Relaxed structures from a DFT study of Ag on Nb's site in LiNbO3 (R3c)

They can include metastable forms and reference structures, such as a clean host or a free molecule. Learned potentials proposed many of the starting structures, and made any amorphous part.

A periodic cell (AgLi16Nb15O48, charge +5, net moment 1 μB), relaxed in HSE06 with forces of up to 0.17 eV/Å left:
80
Lattice="-5.1376 -8.8986 0 -10.2753 0 0 -5.1376 -2.9662 -9.2559" pbc="T T T"
Li -12.731 -7.459 -9.209
Nb -17.645 -10.322 -8.785
Nb -15.268 -6 -8.684
Nb -10.256 -5.869 -8.591
Nb -12.868 -10.4 -8.539
O -14.638 -4.457 -7.775
O -17.376 -8.839 -7.664
O -9.161 -7.142 -7.683
O -6.699 -5.978 -7.686
O -9.711 -4.356 -7.672
O -6.612 -2.857 -7.734
O -14.484 -10.657 -7.648
O -12.262 -8.92 -7.618
O -14.4 -7.259 -7.634
O -11.818 -6.296 -7.626
O -12.015 -2.753 -7.585
Li -10.574 -8.247 -7.263
Li -12.716 -4.575 -7.065
Li -15.392 -8.973 -6.894
Li -7.758 -4.274 -6.948
Ag -5.05 -3.092 -6.599
Nb -7.471 -7.154 -6.49
O -9.35 -9.596 -6.277
Nb -12.91 -7.461 -6.177
Nb -10.34 -2.973 -6.21
O -10.419 -10.162 -5.696
O -8.726 -8.834 -5.408
O -16.346 -7.661 -5.383
O -11.393 -4.293 -5.357
O -13.797 -3.167 -5.366
O -16.062 -10.342 -5.329
O -13.866 -8.776 -5.307
O -11.187 -7.733 -5.318
O -13.477 -5.937 -5.31
O -8.308 -5.943 -5.323
O -6.34 -4.622 -5.348
O -8.734 -3.241 -5.315
Li -10.265 -5.929 -4.852
Li -15.385 -5.984 -4.564
Li -12.706 -1.598 -4.481
Li -8.052 -1.584 -4.527
Nb -15.475 -8.889 -3.911
Nb -7.698 -4.458 -3.862
Nb -12.818 -4.581 -3.849
Nb -10.371 -8.774 -3.727
O -6.841 -9.153 -3.069
O -4.233 -4.706 -3.059
O -12.273 -2.969 -3.069
O -7.056 -2.884 -3.137
O -4.221 -1.296 -3.101
O -12 -9.053 -2.958
O -14.862 -7.365 -3.036
O -9.567 -7.355 -2.969
O -9.432 -4.644 -3.008
O -9.296 -1.281 -2.993
O -11.86 -5.85 -2.923
O -6.792 -5.74 -2.886
Li -10.355 -2.87 -2.491
Li -13 -7.404 -2.447
Li -5.125 -2.991 -2.376
Li -7.655 -7.468 -2.284
Nb -5.184 -5.949 -1.572
Nb -10.149 -5.795 -1.65
Nb -2.574 -1.51 -1.62
Nb -7.737 -1.441 -1.583
O -3.62 -2.8 -0.769
O -11.204 -1.78 -0.806
O -8.303 -8.887 -0.716
O -11.111 -7.333 -0.688
O -6.146 -7.263 -0.691
O -8.628 -6.142 -0.663
O -5.741 -4.438 -0.669
O -8.681 -2.874 -0.739
O -6.111 -1.693 -0.713
O -13.502 -8.878 -0.633
O -13.802 -6.256 -0.635
O -10.96 -4.471 -0.636
Li -15.52 -8.981 -0.297
Li -2.691 -4.459 -0.16
Li -4.983 -0.088 -0.015

A periodic cell (AgLi16Nb15O48, charge +4, net moment 2 μB), relaxed in HSE06 with forces of up to 0.12 eV/Å left:
80
Lattice="-5.1376 -8.8986 0 -10.2753 0 0 -5.1376 -2.9662 -9.2559" pbc="T T T"
Li -12.758 -7.455 -9.222
Nb -17.648 -10.33 -8.779
Nb -15.305 -5.977 -8.644
Nb -10.265 -5.874 -8.583
Nb -12.859 -10.399 -8.532
O -14.486 -10.65 -7.652
O -17.354 -8.86 -7.676
O -9.178 -7.144 -7.69
O -6.726 -6.063 -7.67
O -14.673 -4.461 -7.736
O -9.695 -4.36 -7.673
O -6.612 -2.833 -7.72
O -12.279 -8.889 -7.643
O -14.413 -7.256 -7.64
O -11.841 -6.265 -7.639
O -12.003 -2.77 -7.594
Li -10.557 -8.292 -7.223
Li -12.744 -4.568 -7.051
Li -7.719 -4.308 -6.962
Li -15.395 -8.955 -6.908
Ag -5.037 -3.055 -6.55
O -9.432 -9.554 -6.399
Nb -7.535 -7.222 -6.424
Nb -12.904 -7.445 -6.184
Nb -10.325 -2.976 -6.209
O -10.493 -10.187 -5.72
O -8.698 -8.865 -5.415
O -16.361 -7.667 -5.36
O -6.354 -4.652 -5.36
O -11.384 -4.293 -5.355
O -16.045 -10.343 -5.331
O -13.867 -8.76 -5.311
O -11.21 -7.7 -5.337
O -8.333 -5.954 -5.307
O -13.487 -5.909 -5.327
O -8.721 -3.237 -5.314
O -13.785 -3.131 -5.32
Li -10.278 -5.94 -4.808
Li -15.379 -5.986 -4.581
Li -12.763 -1.517 -4.564
Li -7.997 -1.559 -4.542
Nb -15.463 -8.898 -3.907
Nb -12.813 -4.563 -3.851
Nb -7.688 -4.469 -3.863
Nb -10.311 -8.826 -3.807
O -12.247 -2.969 -3.058
O -7.048 -2.909 -3.12
O -4.187 -1.316 -3.062
O -11.953 -9.113 -3.022
O -6.82 -9.146 -3.05
O -14.833 -7.374 -3.034
O -9.581 -7.384 -3.007
O -9.425 -4.655 -3.02
O -4.223 -4.703 -3.049
O -9.281 -1.298 -3.005
O -11.857 -5.857 -2.947
O -6.777 -5.76 -2.892
Li -12.947 -7.439 -2.481
Li -10.333 -2.884 -2.458
Li -5.118 -2.99 -2.359
Li -7.672 -7.471 -2.282
Nb -10.155 -5.809 -1.662
Nb -5.172 -5.955 -1.569
Nb -7.729 -1.456 -1.59
Nb -2.581 -1.518 -1.622
O -3.612 -2.81 -0.76
O -11.208 -1.788 -0.784
O -13.501 -8.883 -0.651
O -8.295 -8.891 -0.71
O -11.122 -7.345 -0.706
O -6.137 -7.267 -0.685
O -8.628 -6.16 -0.69
O -10.946 -4.483 -0.65
O -5.744 -4.44 -0.679
O -8.688 -2.857 -0.738
O -6.099 -1.694 -0.72
O -13.796 -6.254 -0.63
Li -10.377 -0.095 -0.277
Li -2.673 -4.458 -0.107
Li -4.986 -0.089 -0.026

A periodic cell (AgLi16Nb15O48, charge +3, net moment 1 μB), relaxed in HSE06 with forces of up to 0.12 eV/Å left:
80
Lattice="-5.1376 -8.8986 0 -10.2753 0 0 -5.1376 -2.9662 -9.2559" pbc="T T T"
Li -12.779 -7.482 -9.235
Nb -17.639 -10.344 -8.795
Nb -15.298 -5.977 -8.639
Nb -10.288 -5.868 -8.565
Nb -12.845 -10.407 -8.538
O -14.468 -10.636 -7.658
O -17.367 -8.876 -7.685
O -12.268 -8.863 -7.681
O -9.198 -7.158 -7.684
O -6.737 -6.08 -7.68
O -14.68 -4.489 -7.708
O -9.645 -4.368 -7.685
O -6.591 -2.782 -7.692
O -14.424 -7.278 -7.649
O -11.854 -6.223 -7.622
O -11.901 -2.77 -7.645
Li -10.546 -8.333 -7.211
Li -7.677 -4.292 -6.978
Li -15.4 -8.974 -6.913
Li -12.799 -4.439 -6.899
Ag -5.009 -3.1 -6.476
O -9.431 -9.581 -6.365
Nb -7.553 -7.221 -6.424
Nb -12.905 -7.462 -6.192
Nb -10.296 -2.999 -6.21
O -10.452 -10.231 -5.64
O -8.684 -8.875 -5.405
O -16.373 -7.685 -5.368
O -6.343 -4.69 -5.382
O -11.275 -4.324 -5.353
O -13.701 -3.295 -5.368
O -16.042 -10.369 -5.328
O -13.873 -8.781 -5.323
O -11.21 -7.731 -5.349
O -13.498 -5.976 -5.294
O -8.345 -5.966 -5.304
O -8.655 -3.217 -5.335
Li -10.315 -5.95 -4.764
Li -15.388 -6.014 -4.575
Li -12.821 -1.619 -4.626
Li -7.99 -1.546 -4.542
Nb -15.484 -8.908 -3.911
Nb -12.897 -4.455 -3.934
Nb -7.673 -4.445 -3.884
Nb -10.319 -8.831 -3.801
O -12.251 -2.926 -3.058
O -7.03 -2.895 -3.119
O -11.968 -9.092 -3.011
O -6.827 -9.134 -3.042
O -14.843 -7.386 -3.043
O -9.587 -7.367 -3.039
O -11.842 -5.776 -3.013
O -4.223 -4.718 -3.003
O -9.395 -4.618 -3.028
O -9.282 -1.302 -3.003
O -4.205 -1.295 -3.016
O -6.77 -5.746 -2.905
Li -12.929 -7.349 -2.562
Li -10.347 -2.878 -2.456
Li -7.692 -7.445 -2.268
Li -5.114 -2.983 -2.343
Nb -10.193 -5.781 -1.71
Nb -5.173 -5.949 -1.572
Nb -2.582 -1.513 -1.613
Nb -7.74 -1.442 -1.583
O -11.147 -7.331 -0.751
O -3.614 -2.805 -0.755
O -11.21 -1.767 -0.763
O -8.302 -8.883 -0.705
O -6.148 -7.274 -0.706
O -8.667 -6.159 -0.723
O -10.96 -4.46 -0.669
O -5.754 -4.44 -0.667
O -8.692 -2.857 -0.743
O -6.109 -1.692 -0.716
O -13.521 -8.895 -0.611
O -13.805 -6.256 -0.633
Li -10.398 -0.085 -0.215
Li -2.679 -4.458 -0.12
Li -4.993 -0.068 -0.005

A periodic cell (AgLi16Nb15O48, charge +2), relaxed in HSE06 with forces of up to 0.18 eV/Å left:
80
Lattice="-5.1376 -8.8986 0 -10.2753 0 0 -5.1376 -2.9662 -9.2559" pbc="T T T"
Nb -18.003 -10.386 -8.564
Nb -15.43 -5.993 -8.585
Nb -10.255 -5.921 -8.57
Nb -12.864 -10.361 -8.539
O -14.66 -4.428 -7.83
O -14.505 -10.596 -7.664
O -9.436 -10.598 -7.719
O -17.387 -8.882 -7.653
O -14.393 -7.257 -7.668
O -9.248 -7.232 -7.683
O -11.895 -6.232 -7.679
O -6.751 -6.182 -7.668
O -6.796 -2.943 -7.719
O -11.903 -2.795 -7.665
O -12.168 -8.958 -7.555
O -9.704 -4.412 -7.636
Li -10.215 -8.828 -7.115
Li -12.75 -4.549 -7.12
Li -15.426 -8.893 -6.94
Li -7.748 -4.513 -6.944
Ag -5.215 -3.108 -6.562
Nb -12.85 -7.401 -6.224
Nb -7.716 -7.415 -6.24
Nb -10.314 -2.919 -6.238
O -6.217 -4.445 -5.527
O -16.056 -10.301 -5.356
O -8.771 -8.735 -5.356
O -8.377 -5.904 -5.373
O -13.464 -5.832 -5.374
O -11.443 -4.185 -5.368
O -13.862 -8.698 -5.343
O -11.215 -7.688 -5.322
O -16.379 -7.629 -5.338
O -8.714 -3.178 -5.329
O -3.887 -2.749 -5.125
O -5.05 -2.157 -4.808
Li -15.411 -5.898 -4.694
Li -10.27 -5.832 -4.703
Li -7.591 -10.212 -4.566
Li -7.943 -1.475 -4.511
Nb -15.412 -8.847 -3.9
Nb -10.18 -8.761 -3.858
Nb -7.711 -4.448 -3.946
Nb -12.812 -4.536 -3.846
O -11.857 -9.19 -3.152
O -6.706 -5.747 -3.065
O -4.219 -4.66 -3.057
O -12.273 -2.92 -3.077
O -7.096 -2.93 -3.078
O -9.272 -1.288 -3.05
O -6.762 -9.1 -3.021
O -14.764 -7.349 -3.029
O -9.566 -7.322 -2.954
O -11.835 -5.807 -2.997
O -9.354 -4.686 -3.05
O -4.104 -1.194 -2.921
Li -10.28 -2.925 -2.398
Li -5.146 -2.947 -2.401
Li -12.845 -7.469 -2.312
Li -7.614 -7.406 -2.309
Nb -10.237 -5.909 -1.551
Nb -5.153 -5.912 -1.606
Nb -7.694 -1.499 -1.62
Nb -2.566 -1.479 -1.569
O -13.436 -8.836 -0.795
O -8.684 -2.809 -0.75
O -11.182 -1.724 -0.758
O -8.324 -8.857 -0.677
O -11.267 -7.217 -0.705
O -6.173 -7.218 -0.733
O -13.806 -6.141 -0.7
O -10.933 -4.394 -0.731
O -5.781 -4.397 -0.737
O -3.559 -2.801 -0.699
O -6.069 -1.696 -0.725
O -8.628 -6.104 -0.633
Li -15.397 -8.916 -0.159
Li -10.274 -8.898 -0.028
Li -2.608 -4.467 -0.007
Li -7.668 -4.382 -0.031

A periodic cell (AgLi16Nb15O48, charge +1, net moment 1 μB), relaxed in HSE06 with forces of up to 0.15 eV/Å left:
80
Lattice="-5.1376 -8.8986 0 -10.2753 0 0 -5.1376 -2.9662 -9.2559" pbc="T T T"
Nb -17.978 -10.366 -8.551
Nb -12.873 -10.329 -8.568
Nb -15.414 -5.925 -8.54
Nb -10.26 -5.935 -8.548
O -14.493 -10.607 -7.676
O -9.414 -10.55 -7.699
O -17.354 -8.858 -7.662
O -14.407 -7.232 -7.663
O -9.268 -7.235 -7.658
O -11.909 -6.192 -7.68
O -6.764 -6.151 -7.679
O -6.732 -2.875 -7.676
O -12.228 -8.882 -7.648
O -14.74 -4.395 -7.641
O -9.683 -4.405 -7.645
O -11.918 -2.79 -7.632
Li -12.802 -4.529 -7.048
Li -15.416 -8.88 -6.941
Li -10.297 -8.908 -6.92
Li -7.709 -4.479 -6.914
Ag -5.217 -2.921 -6.428
Nb -12.853 -7.39 -6.221
Nb -7.704 -7.412 -6.224
Nb -10.298 -2.939 -6.23
O -16.053 -10.313 -5.363
O -11.027 -10.275 -5.433
O -13.862 -8.7 -5.353
O -8.327 -5.876 -5.367
O -13.475 -5.838 -5.367
O -6.188 -4.285 -5.395
O -11.386 -4.227 -5.363
O -8.712 -8.711 -5.341
O -16.351 -7.616 -5.343
O -11.226 -7.627 -5.338
O -8.71 -3.176 -5.313
O -13.886 -2.973 -5.252
Li -12.863 -10.384 -4.67
Li -5.133 -5.873 -4.696
Li -7.655 -10.257 -4.608
Li -10.235 -5.939 -4.649
Nb -15.399 -8.879 -3.908
Nb -10.268 -8.931 -3.928
Nb -12.804 -4.516 -3.866
Nb -7.683 -4.421 -3.923
O -6.695 -5.751 -3.053
O -4.199 -4.652 -3.054
O -4.129 -1.349 -3.061
O -11.909 -9.133 -3.049
O -6.774 -9.124 -3.042
O -14.772 -7.366 -3.027
O -9.65 -7.415 -3.017
O -11.848 -5.812 -2.997
O -9.343 -4.704 -3.042
O -12.206 -2.956 -3.034
O -7.082 -2.923 -3.021
O -9.273 -1.299 -3.037
Li -7.692 -7.428 -2.378
Li -12.85 -7.459 -2.316
Li -10.245 -2.97 -2.345
Li -5.14 -2.973 -2.332
Nb -10.264 -5.937 -1.597
Nb -5.156 -5.929 -1.605
Nb -7.7 -1.47 -1.598
Nb -2.556 -1.494 -1.601
O -8.324 -8.881 -0.704
O -13.475 -8.839 -0.737
O -11.277 -7.24 -0.691
O -6.156 -7.236 -0.726
O -8.626 -6.156 -0.698
O -13.796 -6.141 -0.708
O -10.887 -4.424 -0.715
O -5.773 -4.403 -0.734
O -8.715 -2.774 -0.711
O -3.572 -2.797 -0.722
O -11.203 -1.711 -0.727
O -6.075 -1.688 -0.713
Li -15.403 -8.884 -0.064
Li -12.847 -4.451 -0.013
Li -7.698 -4.402 -0.024
Li -5.119 -0.019 -0.028

A periodic cell (AgLi16Nb15O48), relaxed in HSE06:
80
Lattice="-5.1376 -8.8986 0 -10.2753 0 0 -5.1376 -2.9662 -9.2559" pbc="T T T"
Nb -17.961 -10.368 -8.555
Nb -12.86 -10.356 -8.557
Nb -15.413 -5.936 -8.554
Nb -10.275 -5.922 -8.533
O -14.494 -10.594 -7.681
O -9.372 -10.564 -7.672
O -12.218 -8.87 -7.669
O -17.344 -8.85 -7.671
O -14.407 -7.242 -7.678
O -9.277 -7.232 -7.654
O -11.911 -6.146 -7.658
O -6.761 -6.147 -7.683
O -9.646 -4.404 -7.653
O -11.861 -2.775 -7.668
O -6.724 -2.818 -7.661
O -14.751 -4.411 -7.643
Li -15.41 -8.891 -6.952
Li -10.293 -8.926 -6.925
Li -12.859 -4.407 -6.916
Li -7.66 -4.449 -6.924
Ag -5.142 -2.956 -6.389
Nb -12.851 -7.403 -6.225
Nb -7.707 -7.409 -6.226
Nb -10.275 -2.952 -6.224
O -16.052 -10.329 -5.359
O -10.946 -10.31 -5.377
O -13.856 -8.721 -5.361
O -16.347 -7.62 -5.35
O -11.22 -7.643 -5.354
O -8.318 -5.875 -5.366
O -11.3 -4.255 -5.363
O -6.148 -4.308 -5.374
O -13.753 -3.15 -5.358
O -8.696 -8.712 -5.34
O -13.486 -5.901 -5.339
O -8.66 -3.157 -5.328
Li -12.834 -10.381 -4.678
Li -7.724 -10.371 -4.683
Li -15.406 -5.904 -4.68
Li -10.276 -5.919 -4.642
Nb -15.413 -8.887 -3.913
Nb -10.271 -8.938 -3.932
Nb -12.888 -4.415 -3.933
Nb -7.668 -4.41 -3.931
O -11.919 -9.122 -3.05
O -6.774 -9.107 -3.036
O -14.779 -7.373 -3.03
O -9.663 -7.389 -3.041
O -11.851 -5.729 -3.044
O -6.699 -5.748 -3.047
O -9.325 -4.675 -3.047
O -4.211 -4.654 -3.022
O -12.215 -2.915 -3.042
O -7.064 -2.919 -3.02
O -9.279 -1.303 -3.034
O -4.143 -1.312 -3.021
Li -12.836 -7.398 -2.362
Li -7.718 -7.408 -2.36
Li -10.266 -2.965 -2.357
Li -5.137 -2.958 -2.324
Nb -10.283 -5.919 -1.642
Nb -5.156 -5.923 -1.599
Nb -7.707 -1.457 -1.6
Nb -2.561 -1.484 -1.599
O -8.335 -8.868 -0.713
O -13.487 -8.845 -0.724
O -11.305 -7.224 -0.737
O -6.161 -7.237 -0.73
O -8.659 -6.16 -0.721
O -13.806 -6.136 -0.7
O -10.895 -4.402 -0.731
O -5.784 -4.402 -0.722
O -8.712 -2.774 -0.718
O -3.573 -2.79 -0.722
O -11.206 -1.689 -0.716
O -6.079 -1.679 -0.711
Li -10.266 -8.885 -0.032
Li -5.146 -8.875 -0.014
Li -7.719 -4.425 -0.031
Li -2.573 -4.444 -0.023

A periodic cell (AgLi16Nb15O48, charge -1, net moment 1 μB), relaxed in HSE06 with forces of up to 0.21 eV/Å left:
80
Lattice="-5.1376 -8.8986 0 -10.2753 0 0 -5.1376 -2.9662 -9.2559" pbc="T T T"
Li -10.253 -11.819 -9.227
Nb -17.945 -10.336 -8.573
Nb -12.851 -10.359 -8.548
Nb -15.412 -5.923 -8.544
Nb -10.274 -5.922 -8.532
O -9.316 -10.455 -7.805
O -14.488 -10.585 -7.675
O -12.218 -8.854 -7.671
O -17.308 -8.814 -7.684
O -14.409 -7.238 -7.673
O -9.28 -7.238 -7.662
O -11.911 -6.134 -7.656
O -6.767 -6.135 -7.678
O -9.637 -4.408 -7.654
O -11.84 -2.771 -7.677
O -14.752 -4.413 -7.64
O -6.733 -2.793 -7.647
Li -15.409 -8.886 -6.958
Li -10.293 -8.954 -6.934
Li -12.865 -4.372 -6.916
Li -7.655 -4.445 -6.903
Ag -5.14 -2.957 -6.356
Nb -12.849 -7.399 -6.223
Nb -7.716 -7.418 -6.227
Nb -10.285 -2.954 -6.232
O -16.056 -10.326 -5.356
O -10.934 -10.29 -5.352
O -13.854 -8.723 -5.358
O -11.223 -7.626 -5.352
O -8.383 -5.926 -5.352
O -11.3 -4.258 -5.367
O -8.69 -8.738 -5.35
O -16.354 -7.622 -5.341
O -13.496 -5.904 -5.338
O -6.272 -4.452 -5.321
O -13.734 -3.159 -5.326
O -8.676 -3.161 -5.325
Li -17.998 -10.383 -4.686
Li -12.824 -10.394 -4.688
Li -5.148 -5.925 -4.664
Li -10.293 -5.915 -4.618
Nb -10.278 -8.957 -3.943
Nb -15.415 -8.893 -3.916
Nb -12.902 -4.393 -3.941
Nb -7.646 -4.443 -3.932
O -9.663 -7.402 -3.053
O -11.862 -5.723 -3.062
O -9.361 -4.696 -3.06
O -11.924 -9.127 -3.048
O -6.775 -9.108 -3.032
O -14.78 -7.378 -3.035
O -6.727 -5.78 -2.99
O -4.235 -4.648 -3.038
O -12.207 -2.915 -3.02
O -7.071 -2.935 -3.018
O -9.287 -1.31 -3.033
O -4.14 -1.315 -3.01
Li -12.818 -7.384 -2.362
Li -10.258 -2.989 -2.358
Li -7.733 -7.414 -2.339
Li -5.141 -2.96 -2.32
Nb -10.27 -5.899 -1.665
Nb -5.146 -5.924 -1.598
Nb -7.706 -1.459 -1.605
Nb -2.555 -1.48 -1.595
O -11.287 -7.223 -0.782
O -13.764 -6.1 -0.768
O -8.337 -8.861 -0.716
O -13.475 -8.848 -0.741
O -6.138 -7.24 -0.713
O -8.653 -6.156 -0.727
O -10.891 -4.389 -0.736
O -5.776 -4.402 -0.715
O -8.71 -2.777 -0.718
O -3.566 -2.786 -0.716
O -11.204 -1.669 -0.702
O -6.074 -1.686 -0.716
Li -10.277 -8.866 -0.038
Li -12.826 -4.436 -0.028
Li -7.72 -4.435 -0.032

A periodic cell (AgLi16Nb15O48, charge -2, net moment 2 μB), relaxed in HSE06 with forces of up to 0.10 eV/Å left:
80
Lattice="-5.1376 -8.8986 0 -10.2753 0 0 -5.1376 -2.9662 -9.2559" pbc="T T T"
Li -5.157 -2.948 -9.17
Nb -17.956 -10.362 -8.564
Nb -12.873 -10.366 -8.567
Nb -15.4 -5.96 -8.564
Nb -10.272 -5.93 -8.536
O -9.322 -10.496 -7.752
O -6.796 -2.821 -7.755
O -14.512 -10.584 -7.687
O -12.215 -8.858 -7.68
O -17.316 -8.843 -7.68
O -14.409 -7.281 -7.681
O -9.286 -7.251 -7.662
O -6.772 -6.161 -7.685
O -11.91 -6.137 -7.666
O -14.702 -4.486 -7.735
O -9.626 -4.416 -7.663
O -11.839 -2.789 -7.674
Li -15.413 -8.904 -6.969
Li -10.313 -8.973 -6.917
Li -12.887 -4.38 -6.91
Li -7.608 -4.444 -6.928
Ag -5.137 -2.962 -6.333
Nb -12.842 -7.403 -6.232
Nb -7.716 -7.416 -6.23
Nb -10.267 -2.973 -6.23
O -16.046 -10.34 -5.356
O -13.85 -8.727 -5.354
O -11.223 -7.586 -5.354
O -13.501 -5.91 -5.351
O -8.373 -5.925 -5.359
O -11.233 -4.293 -5.361
O -10.98 -10.183 -5.314
O -8.681 -8.739 -5.349
O -16.348 -7.628 -5.344
O -6.246 -4.415 -5.317
O -13.607 -3.196 -5.305
O -8.646 -3.146 -5.34
Li -17.985 -10.385 -4.687
Li -12.824 -10.377 -4.677
Li -5.144 -5.908 -4.679
Li -10.279 -5.929 -4.599
Nb -10.307 -8.978 -3.948
Nb -15.41 -8.896 -3.924
Nb -12.89 -4.373 -3.949
Nb -7.619 -4.437 -3.949
O -9.654 -7.384 -3.074
O -11.835 -5.75 -3.075
O -9.333 -4.682 -3.077
O -11.93 -9.099 -2.997
O -6.771 -9.116 -3.045
O -14.772 -7.383 -3.036
O -6.711 -5.781 -2.995
O -4.219 -4.656 -3.034
O -12.177 -2.928 -2.989
O -7.051 -2.921 -3.024
O -9.281 -1.312 -3.038
O -4.141 -1.336 -3.028
Li -12.809 -7.372 -2.35
Li -10.243 -3.013 -2.356
Li -7.761 -7.407 -2.336
Li -5.136 -2.972 -2.318
Nb -10.28 -5.929 -1.706
Nb -5.145 -5.937 -1.604
Nb -7.71 -1.468 -1.603
Nb -2.556 -1.487 -1.604
O -8.364 -8.861 -0.76
O -11.293 -7.233 -0.773
O -8.647 -6.167 -0.768
O -13.768 -6.121 -0.751
O -10.891 -4.412 -0.767
O -8.701 -2.816 -0.759
O -13.491 -8.869 -0.717
O -6.129 -7.249 -0.726
O -5.772 -4.409 -0.72
O -3.572 -2.794 -0.718
O -11.216 -1.681 -0.71
O -6.077 -1.693 -0.708
Li -7.723 -4.475 -0.052
Li -10.288 -8.865 -0.048
Li -12.808 -4.448 -0.034

A periodic cell (AgLi16Nb15O48, charge -3, net moment 1 μB), relaxed in HSE06 with forces of up to 0.11 eV/Å left:
80
Lattice="-5.1376 -8.8986 0 -10.2753 0 0 -5.1376 -2.9662 -9.2559" pbc="T T T"
Li -5.105 -2.926 -9.128
Nb -17.942 -10.33 -8.59
Nb -12.872 -10.369 -8.55
Nb -15.415 -5.945 -8.545
Nb -10.281 -5.93 -8.52
O -9.308 -10.381 -7.891
O -14.517 -10.572 -7.67
O -17.299 -8.815 -7.684
O -12.229 -8.841 -7.666
O -14.425 -7.271 -7.661
O -9.3 -7.258 -7.659
O -11.921 -6.123 -7.651
O -6.789 -6.145 -7.667
O -14.703 -4.474 -7.738
O -9.625 -4.418 -7.654
O -11.833 -2.782 -7.67
O -6.814 -2.807 -7.722
Li -15.422 -8.892 -6.961
Li -10.316 -9.006 -6.922
Li -7.618 -4.434 -6.897
Li -12.891 -4.345 -6.906
Ag -5.124 -2.956 -6.294
Nb -12.849 -7.395 -6.216
Nb -7.743 -7.415 -6.218
Nb -10.286 -2.977 -6.228
O -11.239 -4.296 -5.356
O -16.055 -10.341 -5.338
O -10.98 -10.147 -5.297
O -8.683 -8.763 -5.349
O -13.856 -8.726 -5.338
O -16.369 -7.636 -5.327
O -11.24 -7.56 -5.333
O -8.468 -5.977 -5.337
O -13.527 -5.906 -5.339
O -6.359 -4.579 -5.27
O -13.577 -3.187 -5.276
O -8.661 -3.152 -5.337
Li -12.815 -10.392 -4.672
Li -5.161 -5.947 -4.651
Li -12.851 -1.495 -4.664
Li -10.31 -5.922 -4.567
Nb -7.61 -4.469 -3.955
Nb -10.322 -8.985 -3.943
Nb -15.423 -8.901 -3.914
Nb -12.915 -4.36 -3.943
O -9.658 -7.386 -3.061
O -11.855 -5.744 -3.075
O -9.386 -4.694 -3.068
O -11.941 -9.098 -2.982
O -6.783 -9.11 -3.027
O -14.789 -7.382 -3.037
O -4.262 -4.643 -3.039
O -12.188 -2.925 -2.956
O -7.06 -2.916 -3.025
O -9.301 -1.32 -3.024
O -4.146 -1.339 -3.007
O -6.749 -5.8 -2.918
Li -12.805 -7.357 -2.331
Li -7.776 -7.417 -2.322
Li -10.254 -3.029 -2.338
Li -5.156 -2.964 -2.316
Nb -10.273 -5.906 -1.722
Nb -5.156 -5.935 -1.591
Nb -7.714 -1.48 -1.602
Nb -2.564 -1.484 -1.586
O -11.297 -7.234 -0.796
O -13.742 -6.087 -0.811
O -10.898 -4.397 -0.752
O -13.487 -8.877 -0.725
O -8.375 -8.856 -0.742
O -6.124 -7.249 -0.699
O -8.66 -6.159 -0.748
O -5.778 -4.407 -0.697
O -8.705 -2.82 -0.744
O -3.575 -2.793 -0.699
O -11.223 -1.667 -0.691
O -6.078 -1.7 -0.702
Li -10.308 -8.851 -0.042
Li -7.737 -4.479 -0.026
Li -12.804 -4.442 -0.032

A periodic cell (AgLi16Nb15O48, charge -4), relaxed in HSE06 with forces of up to 0.11 eV/Å left:
80
Lattice="-5.1376 -8.8986 0 -10.2753 0 0 -5.1376 -2.9662 -9.2559" pbc="T T T"
Li -5.143 -2.97 -9.01
Nb -17.956 -10.354 -8.563
Nb -12.882 -10.366 -8.562
Nb -15.405 -5.973 -8.563
Nb -10.274 -5.93 -8.522
O -9.309 -10.428 -7.836
O -14.656 -4.521 -7.84
O -6.862 -2.841 -7.838
O -14.524 -10.568 -7.674
O -17.3 -8.835 -7.674
O -12.216 -8.832 -7.666
O -14.418 -7.296 -7.668
O -9.302 -7.265 -7.657
O -6.796 -6.165 -7.669
O -11.919 -6.116 -7.66
O -9.608 -4.421 -7.659
O -11.815 -2.8 -7.665
Li -15.414 -8.904 -6.969
Li -10.329 -9.046 -6.913
Li -7.553 -4.426 -6.919
Li -12.94 -4.333 -6.919
Nb -12.828 -7.391 -6.221
Nb -7.737 -7.41 -6.223
Nb -10.268 -2.993 -6.222
Ag -5.134 -2.973 -6.139
O -8.685 -8.762 -5.355
O -13.524 -5.896 -5.355
O -16.03 -10.349 -5.332
O -11.088 -10.003 -5.282
O -13.851 -8.71 -5.332
O -16.366 -7.64 -5.323
O -11.232 -7.485 -5.323
O -8.457 -5.98 -5.333
O -6.349 -4.604 -5.286
O -11.142 -4.336 -5.331
O -13.386 -3.193 -5.284
O -8.624 -3.138 -5.349
Li -17.97 -10.378 -4.654
Li -12.851 -10.372 -4.659
Li -15.419 -5.938 -4.651
Li -10.273 -5.934 -4.543
Nb -10.337 -8.99 -3.958
Nb -7.598 -4.451 -3.96
Nb -12.892 -4.348 -3.957
Nb -15.412 -8.895 -3.924
O -9.636 -7.357 -3.071
O -11.825 -5.768 -3.07
O -9.357 -4.674 -3.073
O -6.774 -9.113 -3.04
O -14.775 -7.378 -3.037
O -4.251 -4.641 -3.048
O -7.029 -2.898 -3.042
O -4.137 -1.365 -3.044
O -9.278 -1.31 -3.034
O -11.923 -9.066 -2.921
O -6.737 -5.788 -2.921
O -12.165 -2.941 -2.92
Li -7.79 -7.403 -2.318
Li -12.794 -7.348 -2.316
Li -10.242 -3.047 -2.318
Li -5.136 -2.968 -2.331
Nb -10.277 -5.934 -1.744
Nb -5.146 -5.932 -1.596
Nb -7.706 -1.477 -1.597
Nb -2.568 -1.484 -1.595
O -8.404 -8.845 -0.793
O -11.288 -7.236 -0.774
O -8.641 -6.157 -0.77
O -13.737 -6.101 -0.789
O -10.893 -4.403 -0.773
O -8.692 -2.851 -0.79
O -13.487 -8.886 -0.704
O -6.113 -7.24 -0.711
O -5.769 -4.404 -0.701
O -3.58 -2.795 -0.701
O -11.233 -1.673 -0.702
O -6.072 -1.701 -0.694
Li -10.307 -8.846 -0.035
Li -12.783 -4.451 -0.038
Li -7.734 -4.498 -0.038
